According to PET-MAD-S 1.6 (machine-learned potential), ZrV5C6 [P4/mmm, #123] has a bulk modulus of 229 GPa. According to GGA-PBEsol, CsRbNaAlH6 [F-43m] (-0.5% biaxial strain in the (001) plane) (remark: without LO-TO splitting) has a top optical phonon of 1448 cm-1. According to HSE, Mg2Cd3Te5 [R3m] (-1% biaxial strain in the (10-10) plane) has a lattice constant c of 55.83 Å, a density of 4.951 g/cm³, a mean distance to the nearest neighbour of 2.804 Å, a shortest distance from Te to its first shell of neighbours of 2.785 Å, a longest distance from Te to its first shell of neighbours of 2.834 Å and a strain normal to the (10-10) plane of 0.960 %. At the rVV10 level, TiPt2S2Se4 [Cm, #8] (on the lattice of ZrPt2S2Se4) shows a calculated smallest direct gap of 0.459 eV. At the GGA-PBEsol level, KClF2 [R-3m, #166] shows a mean electronic relative permittivity of 2.080, a long-wavelength refractive index (mean over directions) of 1.442 and a birefringence (extraordinary less ordinary index) of 0.262. According to HSE, CsK2BiF6 [R3, #146] (on the lattice of CsRb2BiF6) (remark: without LO-TO splitting) has a top optical phonon of 412 cm-1. According to r²SCAN, Pb2Sn2Se2STe [Pmmm, #47] has a volume of 29 Å³/atom. According to MACE-MPA-0 (machine-learned potential), ZrIn2 [Fddd, #70] has a volume of 23 Å³/atom. According to vdW-DF-cx, Zr6GaSi [P-6m2, #187] has a density of states within about 0.2 eV of the Fermi level of 0.634 states/eV per atom. At the LDA level, AlB2-type ZrB2 [P6/mmm] (-2.4% uniaxial strain along [1-100]) (remark: without LO-TO splitting) shows a top optical phonon of 867 cm-1. At the HSE level, TaTiGeSi3 [C2, #5] shows a density of states within about 0.2 eV of the Fermi level of 0.191 states/eV per atom. At the GGA-PBEsol level, CdRhPdZn [F-43m] shows a volume of 15 Å³/atom. According to PET-MAD-S 1.6 (machine-learned potential), VNbWC3 [I4mm, #107] (+1.5% uniaxial strain along [100], other dimensions held) has an energy relative to the unstrained cell of 3.213 meV/atom and a uniaxial stress, positive in tension of 6.585 GPa. At the r²SCAN level, Mg3Pt6CoNi2 [C2/m] shows a mean distance from Ni to its 12 nearest neighbours of 2.723 Å and a mean distance from Co to its 12 nearest neighbours of 2.734 Å. According to HSE, YFeOSe2 [C2/m, #12] (remark: doubtful: the cell isn't fully relaxed) has a density of states within about 0.4 eV of the Fermi level of 0.152 states/eV per atom, a spin polarisation near the Fermi level of 68.84 % and a largest spin moment on one atom of 3.380 μB. According to HSE, Ta2SiGe3 [Cm, #8] has a density of states within about 0.2 eV of the Fermi level of 0.228 states/eV per atom. According to BEEF-vdW, B6C [R-3m, #166] has a density of states within about 0.4 eV of the Fermi level of 0.152 states/eV per atom. At the rev-vdW-DF2 level, Li3AsSe3S [Cm, #8] (remark: doubtful) shows a mean electron mass of 0.89 m_e. According to GGA-PBEsol, CsAuTe [Cmcm, #63] has a mean electron mass of 0.45 m_e. According to HISS, Mo4Si2CN [P-3m1, #164] (remark: without LO-TO splitting) has a top optical phonon of 620 cm-1. According to GGA-PBEsol, scheelite-type ScVO4 [I41/a] has a volume of 10 Å³/atom. Experiment gives ScVO4 (I41/amd) a volume of 11.79 Å³/atom (296 K, diffraction). According to r²SCAN+rVV10, HgSbO2F [P21/m] (on the lattice of CdSbO2F) has a lowest optical phonon at the zone centre (negative if imaginary) of 54.85 cm⁻¹. According to MACE-MPA-0 (machine-learned potential), V3Mo3Ge2 [R32, #155] has an elastic constant C44 of 108.2 GPa, a Poisson's ratio (Hill average) of 0.278, a longitudinal speed of sound in a polycrystal of 6.183 km/s, a transverse speed of sound in a polycrystal of 3.427 km/s and an elastic Debye temperature of 467.7 K. According to MACE-MPA-0 (machine-learned potential), Ti3In [I4/mmm] (+2% uniaxial strain along [001]) (remark: without LO-TO splitting) has a top optical phonon of 197 cm-1.